In experiments on WC (P-6m2), the shear modulus is 270 GPa (298 K), the Young's modulus is 720 GPa (298 K), the Poisson's ratio is 0.22 (hexagonal), the C11 is 720 GPa (single crystal, ultrasonic pulse-echo), the C12 is 254 GPa (single crystal, ultrasonic pulse-echo) and the C13 is 267 GPa (single crystal). hexagonal WC (space group P-6m2) was studied in PBE+D3, where its isotropic shear modulus equals 295 GPa, its isotropic Young's modulus equals 711 GPa, its isotropic Poisson's ratio equals 0.206, its elastic constant C11 equals 730 GPa, its elastic constant C12 equals 242 GPa and its elastic constant C13 equals 178 GPa.
Within B3LYP, half-Heusler LiZnP is found to have an energy of formation of -0.7 eV/atom.
Within r2SCAN, Th2S3 (space group Pnma) is found to have a net moment of 0.1 μB/atom.
Experimentally, IrSn2 (Fm-3m) has a = 6.34 Å (fluorite, 298 K). IrSn2 (space group Fm-3m) was studied in HSEsol, where its lattice constant a equals 6.293 Å.
Within PBE, ZrSi2 (space group Cmcm) is found to have a bulk modulus of 126 GPa.
Experiment gives BaCuSF (P4/nmm) a band gap of 3.2 eV (298 K, bulk sample, undoped). BaCuSF (space group P4/nmm) (on the r2SCAN structure) was studied in mBJ, where its theoretical least direct gap equals 2.23 eV.
In the lab, SrMgSnSe4 (orthorhombic) shows a band gap of 1.8 eV. SrMgSnSe4 (space group Fdd2) (on the r2SCAN+rVV10 structure) was studied in B3LYP, where its theoretical band gap equals 3.2 eV.
Within MS2, chalcopyrite CuAlS2 (space group I-42d) is found to have an energy of formation of -0.9 eV/atom.
Measurements on HgCr2S4 (Fd-3m) find a = 10.235 Å (spinel). HgCr2S4 (space group Fd-3m) was studied in revTPSS, where its lattice constant a equals 10.282 Å.
As measured, CdIn2S4 (Fd-3m) has a refractive index of 2.55. cadmoindite (CdIn2S4) was studied in PBE (remark: of the electrons alone, at long wavelengths), where its refractive index equals 2.70 and its birefringence equals 0.000.
In the lab, DyVO4 (I41/amd) shows a bulk modulus of 140 GPa (from the elastic constants). Within SCAN, zircon DyVO4 is found to have a bulk modulus of 149 GPa.
Measurements on Cs2HgSe2 (Pbam) find a = 8.185, b = 10.33, c = 4.711 Å (single crystal, 100 K, single-crystal X-ray diffraction, on the paper's own axes). Cs2HgSe2 (space group Pbam) was studied in vdW-DF3-opt2, where its lattice constant a equals 8.221 Å, its lattice constant b equals 10.230 Å and its lattice constant c equals 4.734 Å.
In experiments on InCl (P213), a = 12.37 Å (cubic). α-InCl (space group P213) was studied in BLYP (remark: it relaxed far from the starting structure), where its lattice constant a equals 13.538 Å.
When Cu2SnS3 (Cc) is measured, the volume is 20.06 Å³/atom (293 K, diffraction). monoclinic Cu2SnS3 was studied in r2SCANh, where its volume equals 20 Å³/atom.
Within B3LYP, brownmillerite-type Sr2Co2O5 (space group Ima2) (remark: in its own antiferromagnetic order) is found to have a net moment of 0.0 μB/atom.
When NiO (Fm-3m) is measured, the longitudinal speed of sound is 6.6 km/s (293 K), the transverse speed of sound is 3.68 km/s (293 K) and the Debye temperature is 579 K (298 K, from elastic constants, sound velocities). Within PBEsol, rock-salt NiO is found to have a longitudinal speed of sound of 6.77 km/s, a transverse speed of sound of 3.28 km/s and a Debye temperature of 524 K.